aluminum antimonide (F-43m, No. 216)
functional: PET-MAD-S 1.6 (machine-learned potential)
VRH shear modulus G: 26.29 GPa
VRH-averaged elastic modulus E: 67.27 GPa
C11: 73.93 GPa
C12: 39.32 GPa
C44: 34.79 GPa
Poisson's ratio (Voigt–Reuss–Hill average): 0.280
measured: shear modulus = 31.9 GPa, Young's modulus = 79.4 GPa (zincblende, isotropic polycrystal average), C11 = 89.39 GPa (sphalerite, 300 K, ultrasonic wave propagation), C12 = 43.41 GPa (single crystal, 298 K), C44 = 41.5 GPa (single crystal, 298 K, adiabatic), Poisson's ratio = 0.33 (zincblende)